First-principles data

Calculations on lanthanum pyrosilicate in P2_1/m, #11 with r2SCAN meta-GGA yield a mean atomic volume of 14.8 A^3/atom. As measured, La2Si2O7 (P-1) has a volume of 13.17 Å³/atom (diffraction).